Computed values

SevenNet-l3i5 (machine-learned potential) gives rhombohedral Mg2RhAl3 [R-3m] (remark: without LO-TO splitting) a top optical phonon of 437 cm⁻¹.
r2SCAN meta-GGA predicts that tetragonal TiRhNi2 [I4/mmm] (at 4.5 GPa) (remark: without LO-TO splitting) has a top optical phonon of 273 cm⁻¹.
DFT-LDA predicts that cubic LiNbPtZn [F-43m] (remark: without LO-TO splitting) has a top optical phonon of 433 cm⁻¹.
r2SCAN meta-GGA predicts that tetragonal Fe2AlSi [P4/mmm] (-1.2% biaxial strain in the (100) plane) (remark: without LO-TO splitting) has a top optical phonon of 406 cm⁻¹.
MACE-MPA-0 (machine-learned potential) predicts that hexagonal Y2Co2Te [P-6m2] (remark: without LO-TO splitting) has a top optical phonon of 181 cm⁻¹.
GFN1-xTB (tight binding) predicts that rhombohedral In2Al2PAs3 [R3m] (+2.25% shear strain between [1-100] and [11-20]) (remark: without LO-TO splitting) has a top optical phonon of 364 cm⁻¹.
MACE-MPA-0 (machine-learned potential) gives tetragonal TaMo8 [I4/mmm] (at 3 GPa) (remark: without LO-TO splitting) a top optical phonon of 264 cm⁻¹.
DFT-LDA predicts that hexagonal NbS [P-6m2] (+2% biaxial strain in the (10-10) plane) (remark: without LO-TO splitting) has a top optical phonon of 358 cm⁻¹.
vdW-DF-C09 predicts that chalcopyrite-type ZnSnSb2 (-3% uniaxial strain along [110]) (remark: without LO-TO splitting) has a top optical phonon of 227 cm⁻¹.
PET-OMAD-S+D3(BJ) (machine-learned potential) predicts that In5GaSe3S3 [P3m1] (+1.5% biaxial strain in the (0001) plane) (remark: without LO-TO splitting) has a top optical phonon of 280 cm⁻¹.
SevenNet-0 (machine-learned potential) gives tetragonal ScSnTe [P4/nmm] (+0.5% biaxial strain in the (001) plane) (remark: without LO-TO splitting) a top optical phonon of 190 cm⁻¹.
r2SCAN meta-GGA gives hexagonal MnAl5 [P-62m] (+0.5% biaxial strain in the (0001) plane) (remark: without LO-TO splitting) a top optical phonon of 423 cm⁻¹.
DFT (PBEsol) gives tetragonal LiY2Ag [P4/mmm] (remark: without LO-TO splitting) a top optical phonon of 332 cm⁻¹.
r2SCAN meta-GGA gives orthorhombic CaB2O4 [Cccm] (remark: without LO-TO splitting) a top optical phonon of 1248 cm⁻¹.
HSEsol gives monoclinic SrSnS3 [C2/m] (remark: without LO-TO splitting) a top optical phonon of 371 cm⁻¹.
Experimentally, MgGeO3 (R-3) has a highest zone-centre phonon of 719 cm⁻¹ (powder, 293 K, Raman spectroscopy). r²SCAN+D3(BJ) gives monoclinic MgGeO3 [P2_1/m] (remark: without LO-TO splitting) a top optical phonon of 878 cm⁻¹.
PET-OMat-S (machine-learned potential) gives trigonal ordered ZnS0.25Se0.75 [P3m1] (at 1.5 GPa) (remark: without LO-TO splitting) a top optical phonon of 308 cm⁻¹.
r2SCAN meta-GGA gives Sr6ZrO8 [Fm-3m] (at 2 GPa) (remark: without LO-TO splitting) a top optical phonon of 577 cm⁻¹.
HSE06 hybrid DFT predicts that BaTiF6 [Fm-3m] (remark: without LO-TO splitting) has a top optical phonon of 637 cm⁻¹.
DFT (PBEsol) predicts that tetragonal SrGa2SiN4 [I-42m] (remark: without LO-TO splitting) has a top optical phonon of 824 cm⁻¹.
rVV10 predicts that triclinic AuSeH [P-1] (remark: without LO-TO splitting) has a top optical phonon of 4151 cm⁻¹.
DFT (PBEsol) gives rhombohedral PbGe2Si2 [R3m] (on the lattice of SnGe2Si2) (remark: without LO-TO splitting) a top optical phonon of 386 cm⁻¹.
vdW-DF2 predicts that trigonal PdTe2 [P-3m1] (remark: without LO-TO splitting) has a top optical phonon of 156 cm⁻¹.
PET-OMAD-S (machine-learned potential) gives rhombohedral In4NP3 [R3m] (+1% biaxial strain in the (0001) plane) (remark: without LO-TO splitting) a top optical phonon of 499 cm⁻¹.